ordered NaSe₀.₅S₀.₅ (P6₃mc), -0.8% equibiaxial strain in (101̄0) | DFT-LDA | atomic volume 21.6 Å^3/atom
MoIrRu3Ni3 (P-4m2) | DFT (PBEsol) | atomic volume 12.6 Å^3/atom
RbAgHgS₂ (I4̄m2) | DFT-LDA | atomic volume 23.0 Å^3/atom
Hf₅C₄O (R3̄m) | SevenNet-0 (machine-learned potential) | atomic volume 12.4 Å^3/atom
SnSi4Ge4C (Cm), +0.75% biaxial strain in the (100) plane | PET-OMat-S (machine-learned potential) | atomic volume 20.6 Å^3/atom
K4Te3Se (Pm) | DFT (PBEsol) | atomic volume 32.5 Å^3/atom
ordered Zr₀.₇₅Ti₀.₂₅Se (Fdd2), -2.4% equibiaxial strain in (100) | DFT (r2SCAN) | atomic volume 19.0 Å^3/atom
TaNiAgAl (F-43m) | EAM (force field) | atomic volume 15.7 Å^3/atom
C10H10Fe (P21/c), at 4 GPa | PET-OMAD-S+D3(BJ) (machine-learned potential) | atomic volume 7.2 Å^3/atom
GdPd₂Si₂ (I4/mmm) | DFT (PBEsol) | atomic volume 16.8 Å^3/atom
ScRu2 (Fd-3m) | HISS | atomic volume 15.9 Å^3/atom
Tl2SnCl6 (Fm-3m) | SevenNet-l3i5 (machine-learned potential) | atomic volume 30.1 Å^3/atom; vs observed: volume 27.53 Å³/atom (diffraction)